CsPrS2 (R-3m): calculated and measured properties

Lattice constant a
- calculated, DFT (PBEsol): 4.181 Å
- measured: 4.232 Å

Lattice constant c
- calculated, DFT (PBEsol): 23.76 Å
- measured: 24.054 Å